Calculated properties

When purple gold (AuAl2) is calculated with DFT-HSE06, the N(E) within ~0.4 eV of E_F is 0.259 states/eV per atom. We ran DFT-r2SCAN on Al2 Nb1 Ti1 in P4/mmm, #123 (2:2 superlattice) and found that its bulk modulus is 136 GPa. We ran HSE12s on Ce2 Ir1 Pt1 Si2 in Imm2, #44 (1:1 superlattice) and found that its calculated band-gap energy is 0.0 eV. We ran DFT-PBEsol on In1 K1 O2 in P63/mmc, #194 and found that its ΔH_f is -1.7 eV per atom. We ran DFT-r2SCAN on MoTeSeF in P2/m (1 + 1 superlattice) (remark: doubtful: the cells may differ in a second way, such as a distortion that only some of them made, so their differences needn't come from the stated change) and found that its volume per atom is 18 A^3/atom. When Ge2 Hf6 N1 in P-31m, #162 is calculated with DFT-PBEsol, the volume per atom is 19 A^3/atom. When TaCo2 in Fd-3m is calculated with AM05 (remark: doubtful: the smearing may have much effect on the result), the net spin moment is 0.0 μ_B/atom. We ran DFT-PBEsol on Al1 Br4 Cu1 in I-4, #82 and found that its conduction-band effective mass is 0.33 m_e. When Mg2 Si1 in Fm-3m, #225 is calculated with DFT-PBEsol, the Voigt–Reuss–Hill shear modulus is 46.30 GPa, the Hill-averaged Young's modulus is 109.1 GPa, the elastic stiffness constant C11 is 119.2 GPa, the elastic stiffness constant C12 is 25.27 GPa, the elastic stiffness constant C44 is 45.87 GPa and the Voigt-Reuss-Hill Poisson ratio ν_VRH is 0.178. Measurements on Mg2 Si1 (Fm-3m) find a shear modulus of 47.6 GPa (Voigt average from measured stiffnesses), a Young's modulus of 117.7 GPa, a C11 of 121 GPa, a C12 of 22 GPa (300 K), a C44 of 46 GPa and a Poisson's ratio of 0.18. When Nb1 Ni1 Pt1 in Pmmm, #47 (1:1 superlattice) is calculated with BLYP, the volume per atom is 15 A^3/atom. We ran DFT-r2SCAN on Ba1 Mg1 Pb1 in Pnma, #62 and found that its mass density is 6.109 g/cm^3, its average distance from each atom to its closest neighbor is 3.239 Å, its a-axis length is 8.639 Å, its length of lattice vector b is 5.138 Å, its c-axis lattice parameter is 9.035 Å and its average distance d_avg from Mg to the 4 nearest atoms is 3.103 Å. We ran PET-OMAD-S (machine-learned potential) on Li2Au2SeS in Amm2 (1 + 1 superlattice) and found that its volume per atom is 23 A^3/atom. When Au4 La1 Sn4 Sr1 in P4/nmm, #129 (2:2 superlattice) is calculated with DFT-PBEsol, the volume per atom is 24 A^3/atom. We ran DFT-PBEsol on Ru2 Ti1 in Cmmm, #65 and found that its bulk modulus is 245 GPa. When FePtCo2Pd8 in Pm is calculated with MACE-MPA-0 (machine-learned potential), the ΔH_f is 0.0 eV per atom. When Fe2 La1 Sn2 in I4/mmm, #139 is calculated with BEEF-vdW, the net spin moment is 1.0 μ_B/atom. We ran DFT-r2SCAN on B1 C1 Ni2 in Amm2, #38 (1:1 superlattice) and found that its N(E) within ~0.4 eV of E_F is 0.471 states/eV per atom, its Voigt–Reuss–Hill shear modulus is 53.36 GPa, its Hill-averaged Young's modulus is 149.7 GPa, its Voigt-Reuss-Hill Poisson ratio ν_VRH is 0.403, its longitudinal sound velocity v_l (polycrystalline) is 6.699 km/s and its polycrystalline transverse sound velocity is 2.704 km/s. When Cd1 Se1 Sn1 in Cmme, #67 is calculated with DFT-r2SCAN, the mass density is 6.534 g/cm^3, the average distance from each atom to its closest neighbor is 2.867 Å, the a-axis length is 5.917 Å, the length of lattice vector b is 6.022 Å, the c-axis lattice parameter is 8.847 Å and the average distance d_avg from Cd to the 8 nearest atoms is 3.176 Å. We ran DFT-r2SCAN on C3 Nb1 Ta1 Ti2 in P21/m, #11 (2:2 superlattice) and found that its average distance d_avg from Nb to the 4 nearest atoms is 2.173 Å and its average distance d_avg from Ta to the 4 nearest atoms is 2.165 Å. We ran PET-OMAD-S (machine-learned potential) on Al4 Cu1 in C2/m, #12 and found that its ΔH_f is 0.0 eV per atom. We ran r2SCAN+rVV10 on C1 Hf1 Nb1 Se1 in P-6m2, #187 and found that its N(E) within ~0.4 eV of E_F is 0.336 states/eV per atom. When MgAu3 in Pmmn is calculated with EAM (force field), the volume per atom is 18 A^3/atom. When MgAu3 (Cmcm) is measured, the volume is 16.92 Å³/atom (diffraction). We ran sX-LDA on a 2D slab of Ga1 In1 S1 Se2 and found that its calculated minimum direct energy gap is 1.074 eV. We ran DFT-PBEsol on Al2 Mg1 Se4 in P-42m, #111 and found that its ΔH_f is -0.9 eV per atom.